AlB3N4 in Pm, no. 6, Hg atom occupying an Al lattice site, 1 of 4 replaced
functional: HSE06@PBE
calculated widest gap near the Fermi level: 1.805 eV
calculated gap between filled and empty levels: 1.084 eV
net spin moment of the cell: 1 μB
largest spin moment on one atom: 0.154 μB

Ba2ZrSnO6 in P4/mmm, no. 123
functional: HSE06+D3(BJ)
calculated widest gap near the Fermi level: 5.105 eV
calculated gap between filled and empty levels: 5.105 eV
measured: BaZr0.5Sn0.5O3 (alloy, Pm-3m): band gap 4.2 eV (UV-vis diffuse reflectance at room temperature)

SiGe3O8 in C2, no. 5, In atom occupying a Si lattice site, 1 of 4 replaced
functional: PBEsol
calculated widest gap near the Fermi level: 3.398 eV
calculated gap between filled and empty levels: 0.000 eV

W3MoO12 in P4, no. 75
functional: WC
calculated widest gap near the Fermi level: 0.405 eV
calculated gap between filled and empty levels: 0.405 eV

Hf2S3Se in P3m1
functional: optB88-vdW
calculated widest gap near the Fermi level: 0.681 eV
calculated gap between filled and empty levels: 0.681 eV

MgZnO2 in P3m1, no. 156, N atom occupying an O lattice site (next to 3 Mg and 1 Zn), 16.7% N doping, +0.8% biaxial strain in the (0001) plane
functional: HSEsol
remark: doubtful
calculated widest gap near the Fermi level: 1.031 eV
measured: Mg0.5Zn0.5O (alloy): band gap 4.5 eV (film, metastable solid solution)

HgZnSeSO8 in Pm, no. 6
functional: HSE06@PBE
calculated widest gap near the Fermi level: 3.580 eV
calculated gap between filled and empty levels: 3.580 eV

GaAl5N6 in P31m, no. 157
functional: HSE06
calculated widest gap near the Fermi level: 5.196 eV
calculated gap between filled and empty levels: 5.196 eV